Computed values

compound; symmetry; measured; theory; V/N [Å3/atom]
SrAsP2; Cm; -; MACE-MPA-0 (machine-learned potential); 23.6
Ru3Ta; P6_3/mmc, no. 194; -; r2SCAN+D3(BJ)-ATM; 14.5
Ru6Pd; C2/m, no. 12; -; MACE-MPA-0 (machine-learned potential); 14.2
AlAgMg2S4; I-42m, no. 121; -; r2SCAN+rVV10; 21.7
SnAg2BaSe3Te; P1, no. 1; -; PBEsol; 28.4
Sc5NO5; C2/m; -; r2SCAN; 11.6
Mo2PbCa3O10; Pmm2, no. 25; -; rev-vdW-DF2; 17.3
Cu6Ni5; C2/m, no. 12; -; PBEsol; 10.8
VTa3B4; Cm, no. 8; -; r2SCAN; 10.8
Ru4TiSi3; Pmmm, no. 47; -; LDA; 12.5
WTaN; P31m, no. 157; -; r2SCAN; 12.8
IrCoGeSi3; Cm, no. 8; -; SOGGA; 14.2
Cd2SePo; I-42d; -; PET-MAD-S 1.6 (machine-learned potential); 33.2
NiVSi; Pnma, no. 62; -; PBEsol; 11.9
SiO2; I4_1/amd, no. 141; SiO2 (P3221): volume 12.55 Å³/atom (diffraction); CHGNet 0.3.0 (machine-learned potential); 8.7
Al5Ni2Co2Rh; P4/mmm, no. 123; -; MACE-MPA-0 (machine-learned potential); 12.2
Fe2NbZrAs2; Pmn2_1, no. 31; -; r2SCAN; 14.4
layered antiperovskite Na4OI2; -; volume 25.03 Å³/atom (diffraction); MACE-MPA-0 (machine-learned potential); 25.7
CdMgSSe; Cm, no. 8; -; HSE06; 25.8
Sn2V; I4/mcm, no. 140; Sn2V (Fddd): volume 20.24 Å³/atom (diffraction); PBEsol; 19.6
In5Au3Sb; Imm2, no. 44; -; r2SCAN; 24.2
Be2Ge2PSbAs2; C2, no. 5; -; PBEsol; 20.2
Al2GaIn3As5P; Cm, no. 8; -; PET-OMAD-S (machine-learned potential); 24.9
Al2Ga2NP3; R3m, no. 160; -; r2SCAN+D3(BJ); 17.5